BiSbTe$_{3}$ [R3m, no. 160]
functional: PBE+D3(BJ)
remark: doubtful: the gap is so narrow that the bands may be crossed or inverted
calculated E$_{g}$: 0.1 eV

GeSiC2 [P63mc]
functional: HSE06@PBE
calculated E$_{g}$: 3.2 eV

Al$_{2}$N$_{5}$Sc$_{3}$ [R-3m, no. 166], -4.5% biaxial strain parallel to (0001), zero out-of-plane strain
functional: PBEsol
calculated E$_{g}$: 0.2 eV

GaAlO3 [R32]
functional: LDA
calculated E$_{g}$: 4.3 eV
measured: GaAlO3 (alloy, R-3c): band gap 6.45 eV (film, XPS energy-loss onset)